| compound | space group | case | theory | remark | result | experiment |
|---|---|---|---|---|---|---|
| AlSiGeTaO₈ | I-4m2 | biaxially strained by -0.5% in the (001) plane | DFT (LDA) | - | cell volume per atom 9.8 Å³ per atom | - |
| FePtNi₂ | Pmm2 | - | SevenNet-l3i5 (machine-learned potential) | - | cell volume per atom 12.5 Å³ per atom | - |
| CuAu-type In₀.₅Ga₀.₅P | - | - | PBE+D3(BJ) | without LO-TO splitting | top zone-centre optical mode 339 cm-1 | In0.5Ga0.5P (alloy, F-43m): highest zone-centre phonon = 372 cm⁻¹ (infrared transmission) |
| WRuSi | P-62m | - | DFT-PBE | - | enthalpy of formation -0.23 eV per atom | - |
| Nb3S4Se2 | - | sheet | GFN1-xTB (tight binding) | - | average DOS within approximately ±0.2 eV of the Fermi level 1.511 states/eV per atom | - |
| CuO | P4₂/mmc | biaxially strained by +0.8% in the (001) plane | PET-MAD-S 1.6 (machine-learned potential) | - | cell volume per atom 10.8 Å³ per atom | unstrained CuO (C2/c): volume = 10.13 Å³/atom (diffraction) |
| Al₂YScO₆ | P3m1 | - | DFT-PBE | - | calculated electronic band gap 2.98 eV | - |
| Ba₃Sn₂ | P4₃2₁2 | uniaxial strain ∥ [001]: +1% | PET-MAD-S 1.6 (machine-learned potential) | - | E_strain 0.581 meV/atom; uniaxial stress σ (positive in tension) 0.469 GPa | - |
| ZnCd3Te4 | P-43m | - | Stillinger-Weber (force field) | - | cell volume per atom 32.5 Å³ per atom | - |
| MnCdCl₄ | - | isolated sheet, cell parameters taken from MgCdCl₄ | DFT-HSE06 | - | electron affinity (EA) 3.17 eV | - |
| ZrWSi | P3m1 | - | DFT-PBE | - | enthalpy of formation 0.04 eV per atom | - |
| PdFe₂ | Immm | - | vdW-DF2 | doubtful: it relaxed to a cell whose proportions differ from the given one's by over 8% | minimum optical phonon frequency ω_min at the Γ point (imaginary modes negative) 125.8 cm-1 | - |
| wurtzite MgTe | - | - | HSE06@PBE | - | calculated E_g (direct) 3.292 eV | band gap = 3.49 eV (β, wurtzite, direct) |
| WNb₂VO₈ | Pm | - | DFT-HSE06 | - | net spin moment 0.22 μB/atom | - |
| Gd₂GaAlO₆ | R3 | - | MACE-MPA-0 (machine-learned potential) | - | polycrystalline shear modulus in the Voigt-Reuss-Hill approximation 57.97 GPa; Young's modulus (Voigt–Reuss–Hill average) 155.0 GPa; elastic constant C11 259.1 GPa; elastic constant C12 137.8 GPa; elastic constant C13 94.16 GPa; elastic constant C33 257.9 GPa | - |
| Sr₃SnI₈ | P3m1 | - | HSE06@PBE | - | calculated E_g (direct) 2.783 eV | - |
| Tl4C2TeSe | R3m | - | DFT-PBEsol | - | calculated density 8.581 g cm⁻³; avg. NN distance r_NN 2.410 angstrom; unit-cell parameter a 4.036 angstrom; cell length c 86.28 angstrom; mean first-shell distance ⟨R⟩ for the Tl site 2.327 angstrom | - |
| BaCaV₂O₆ | P4/mmm | - | SevenNet-0 (machine-learned potential) | without LO-TO splitting | top zone-centre optical mode 568 cm-1 | - |
| Li₂La₂GaSi₂ | Cmc2₁ | - | PET-OMat-S (machine-learned potential) | - | enthalpy of formation -0.58 eV per atom | - |
| Nb2ReMoS8 | - | sheet | DFT (LDA) | - | calculated electronic band gap 0.00 eV | - |
| ordered Ge₀.₁₂₅Si₀.₈₇₅ | Pm | - | DFT-HSE06 | - | calculated electronic band gap 0.89 eV | - |
| ZrOSe | P4/nmm | - | DFT-PBEsol | - | cell volume per atom 14.6 Å³ per atom | - |
| MnZr₂MoB₈ | Pmmm | - | AM05 | - | net spin moment 0.26 μB/atom | - |
| SnPbSeTe | P2₁/m | biaxially strained by +1.2% in the (100) plane | DFT (LDA) | doubtful | E_strain 2.461 meV/atom | - |
| Cd2SSe | Cm | +0.5% biaxial strain in the (100) plane | DFT-PBE | - | unit-cell parameter a 15.72 angstrom; cell parameter along the b axis 4.302 angstrom; cell length c 10.24 angstrom; calculated density 5.014 g cm⁻³; avg. NN distance r_NN 2.597 angstrom; shortest center-to-vertex distance in the Se coordination polyhedron 2.651 angstrom | - |
| CdMnTe₂ | Cm | - | PBE+U | - | calculated electronic band gap 1.18 eV | CdMnTe2 (alloy, F-43m): band gap = 2.2 eV (293 K, optical absorption edge) |
| CuSbCl4 | P2/m | - | DFT-r2SCAN | - | effective mass of electrons 0.67 m_0 | - |
| KScNb2O6 | P4/mmm | - | DFT-PBEsol | - | average DOS within approximately ±0.2 eV of the Fermi level 0.501 states/eV per atom | - |
| BaPtPb | P-6m2 | - | DFT-PBEsol | - | minimum optical phonon frequency ω_min at the Γ point (imaginary modes negative) 53.83 cm-1 | - |
| In₂NP | R3m | - | PBE+D2 | - | average DOS within approximately ±0.2 eV of the Fermi level 0.126 states/eV per atom | - |
| Sr₃HfSnO₇ | I4mm | - | SevenNet-l3i5 (machine-learned potential) | - | cell volume per atom 14.9 Å³ per atom | - |
| MgGeZnO₃ | P3m1 | cell parameters taken from MgCdZnO₃ | DFT-PBEsol | - | avg. NN distance r_NN 2.012 angstrom; average distance from the Ge site to its 4 nearest neighbors 2.201 angstrom | - |